DFT results

| Crystal | Space group | System | Method | Remark | Result | measured |
|---|---|---|---|---|---|---|
| CuCaOS | Pmmm | pressurized to 5 GPa | DFT (PBE) | doubtful | density of states N(E) averaged over approximately EF ± 0.2 eV 0.246 states/eV per atom | - |
| LaYNi2S6 | P4/mmm | - | DFT (r2SCAN) | - | density of states N(E) averaged over approximately EF ± 0.2 eV 0.494 states/eV per atom | - |
| Ni3Ag2P | R-3m | - | PW91 | - | density of states N(E) averaged over approximately EF ± 0.2 eV 0.699 states/eV per atom | - |
| MoCrN2 | P-3m1 | - | AM05 | - | density of states N(E) averaged over approximately EF ± 0.2 eV 0.645 states/eV per atom | - |
| ordered Cs0.5K0.5 | Pm-3m | - | DFT (r2SCAN) | - | density of states N(E) averaged over approximately EF ± 0.2 eV 0.941 states/eV per atom; mean Fermi velocity ⟨vF⟩ 4.811 10⁵ m/s | - |
| D022 Al3Mo | - | +1.6% uniaxial strain parallel to [110] | DFT (LDA) | - | density of states N(E) averaged over approximately EF ± 0.2 eV 0.802 states/eV per atom; mean Fermi velocity ⟨vF⟩ 2.858 10⁵ m/s | - |
| Ti2Co | Fm-3m | - | optB88-vdW | - | density of states N(E) averaged over approximately EF ± 0.2 eV 0.988 states/eV per atom; mean Fermi velocity ⟨vF⟩ 2.985 10⁵ m/s; modulus of rigidity (Hill average) 13.32 GPa; VRH-averaged elastic modulus E 38.73 GPa; stiffness matrix element C11 224.7 GPa; stiffness matrix element C12 95.99 GPa | - |
| MoMnSr2O6 | Fm-3m | pressurized to 2 GPa | DFT (PBEsol) | - | density of states N(E) averaged over approximately EF ± 0.2 eV 0.261 states/eV per atom; near-EF spin polarization -56.03 %; highest spin moment of any atom 1.681 Bohr magnetons | MoMnSr2O6 (P21/c) at ambient pressure: ordered moment = 4.17 μB (for Mn, 1.8 K, neutron powder diffraction) |
| IrMo3 | Pm-3n | under biaxial strain of +1.5% in the (110) plane | DFT (r2SCAN) | - | density of states N(E) averaged over approximately EF ± 0.2 eV 1.168 states/eV per atom; E_strain 9.311 meV per atom; mean in-plane normal stress in the tension-positive convention 6.495 GPa | - |
| Cd3SnSe2Te2 | P4mm | +0.8% uniaxial strain parallel to [110] | DFT (PBE) | - | density of states N(E) averaged over approximately EF ± 0.2 eV 0.252 states/eV per atom | - |
| AgRu2Ti | P4/mmm | - | DFT (PBEsol) | - | density of states N(E) averaged over approximately EF ± 0.2 eV 1.161 states/eV per atom; mean Fermi velocity ⟨vF⟩ 3.080 10⁵ m/s | - |
| AlS | I4/mcm | pressurized to 2 GPa | DFT (PBEsol) | doubtful | density of states N(E) averaged over approximately EF ± 0.2 eV 0.078 states/eV per atom | - |